Na2In2SeTe3 (space group C2, no. 5) by DFT (PBEsol) => mean atomic volume 35.4 Å³ per atom
SrMgOTe (space group P63mc) by vdW-DF2 => mean atomic volume 26.4 Å³ per atom
Li2YSbTe4 (space group P2/m, no. 10) by DFT-LDA => mean atomic volume 26.6 Å³ per atom
BaPtCuGe2 (space group I-4m2, no. 119) by DFT (PBEsol) => mean atomic volume 20.6 Å³ per atom
Li2O (space group P4_2/mnm, no. 136), +2% biaxial strain in the (001) plane by WC => mean atomic volume 9.7 Å³ per atom [measured: unstrained Li2O (Fm-3m): volume = 8.23 Å³/atom (diffraction)]
Mg4ZnO5 (space group R-3m, no. 166) by AM05 => mean atomic volume 9.6 Å³ per atom
SnSiO4 (space group I-4, no. 82), at 2.5 GPa by rigid-ion Morse (force field) => mean atomic volume 19.1 Å³ per atom
Ba2SeH2 (space group I4/mmm, no. 139), -0.5% biaxial strain in the (100) plane by HISS => mean atomic volume 23.9 Å³ per atom